Simulation summary

We ran hybrid DFT (HSE06) on SrLaMnSbO<sub>6</sub> (Pc) and found that its calculated least direct gap is 3.01 eV.

We ran r²SCAN+rVV10 on chalcopyrite BeSiSb2 (I-42d) and found that its lattice thermal conductivity along a at 300 K by the Boltzmann equation in r2SCAN is 82.06 W/(m K), its lattice thermal conductivity along b at 300 K by the Boltzmann equation in r2SCAN is 82.06 W/(m K), its lattice thermal conductivity along c at 300 K by the Boltzmann equation in r2SCAN is 77.02 W/(m K), its free path beyond which half of the heat is carried at 300 K by the Boltzmann equation in r2SCAN is 304.3 nm, its mean lattice thermal conductivity with one isotope of each element at 300 K by the Boltzmann equation in r2SCAN is 89.61 W/(m K) and its share of the heat-carrying phonons' scattering that is by four-phonon collisions at 300 K by the Boltzmann equation in r2SCAN is 18.5 %.

When Ti<sub>5</sub>Sn<sub>3</sub>O (P6<sub>3</sub>/mcm) is calculated with r²SCAN, for the best-conducting or the mean polarisation (remark: above a zero of ε1 at 0.84 eV that is too damped to count), the energy of the lowest plasmon for the best-conducting or the mean polarisation is 16.06 eV.

When rhombohedral DyOF is calculated with hybrid DFT (HSE06) (remark: 4f levels left out), the calculated band gap is 6.66 eV.

We ran r²SCAN+U on Lu2MnTiO6 (P21/c) and found that its shear modulus is 78 GPa and its Young's modulus is 204 GPa.

When CaGa<sub>2</sub>S<sub>4</sub> (Fddd) is calculated with r²SCANh, the volume is 22.0 Å³/atom. Experiment gives CaGa2S4 (P21/c) a volume of 22.55 Å³/atom (270 K, diffraction).

When Ga<sub>2</sub>SiS (I-42d) (temperature: 900, bands: hse06, carriers: holes, doping: 19) is calculated with perturbation theory (r²SCAN), the electronic permittivity, as AMSET was given it is 10.2.

When LaYTe<sub>3</sub> (Pnma) is calculated with hybrid DFT (HSE06), the calculated least direct gap is 0.68 eV.